Simulation summary

Q: What does PBEsol give for In2GaSb3 (P3m1, trigonal)?
A: The E_form is -0.07 eV per atom.

Q: What does HSE06 give for ordered MgS0.25Se0.75 (Pm-3m, cubic) (uniaxial strain ε = -1.5% along [001])?
A: The calculated direct band gap is 2.775 eV.

Task: estimate the PBEsol+DMFT result for NiSb2 (Fm-3m, cubic).
Answer: long-time d-shell moment in the paramagnet (maximum over sites) 0.039 μB, maximum equal-time d-shell moment 0.965 μB and mass enhancement m*/m 1.153

As measured, InSb (F-43m) has a volume of 33.85 Å³/atom (diffraction).
Q: What does PBEsol give for InSb-I?
A: The volume per atom is 34.6 Å3/atom.

Task: estimate the r²SCAN+SOC result for NiC2N2SeS (Cm, monoclinic).
Answer: net magnetization 0.29 μB/atom

Q: What does PBEsol give for ordered Cd0.8Hg0.2Se0.2Te0.8 (I-4, tetragonal) (uniaxial strain ε = +1.2% along [110])?
A: The calculated direct band gap is 0.274 eV.

Task: estimate the r²SCAN+D3(BJ)-ATM+SOC result for In5GaAs2Sb4 (C2, monoclinic).
Answer: volume per atom 31.3 Å3/atom

Task: estimate the PBEsol result for N2H8AtCl (F-43m, cubic) (remark: without LO-TO splitting).
Answer: highest phonon wavenumber at q = 0 (without LO–TO splitting) 3127 cm^-1

Q: What does r²SCAN+D3(BJ) give for K2ThBr6 (P-31m, trigonal) (uniaxial strain ε = +2% along [11-20])?
A: The strain energy per atom is 0.660 meV/atom and the applied uniaxial stress (σ > 0 for tension) is 0.275 GPa.

Task: estimate the HSE06 result for Zr2As (I4/mmm) (-1% uniaxial strain along [001]).
Answer: calculated band gap Eg 0.00 eV

Q: What does PBEsol give for MgBeZnSe3 (P3m1, trigonal) (shear strain of +1.2% between the [1-100] and [0001] directions)?
A: The strain energy per atom is 0.166 meV/atom and the shear stress σs is 0.203 GPa.

In the lab, WS2 (P63/mmc) shows a highest zone-centre phonon of 438 cm⁻¹ (at 300 K, by infrared reflectance, on a pressed pellet).
Q: What does rVV10 give for 2H-WS2 (shear strain of +1.12% between the [11-20] and [0001] directions) (remark: without LO-TO splitting)?
A: The highest phonon wavenumber at q = 0 (without LO–TO splitting) is 418 cm^-1.

In the lab, MgZnO2 (alloy, P63mc) shows a band gap of 4.5 eV (film).
Task: estimate the HSEsol result for MgZnO2 (I41/amd) (on the lattice of MgNiO2).
Answer: calculated direct band gap 5.451 eV

Q: What does WC give for TiMoGe2 (Imm2) (remark: doubtful: it includes the strain energy of another functional's geometry)?
A: The E_form is -0.20 eV per atom.

Experiment gives NaNO2 (Imm2) a formation enthalpy of -359.4 kJ/mol (body-centered orthorhombic).
Q: What does WC give for ferroelectric NaNO2 (remark: doubtful: it includes the strain energy of another functional's geometry)?
A: The E_form is -0.89 eV per atom.

Task: estimate the AM05 result for LaNiAl3 (I-4m2, tetragonal).
Answer: DOS near EF (about ±0.2 eV) 0.587 states/eV per atom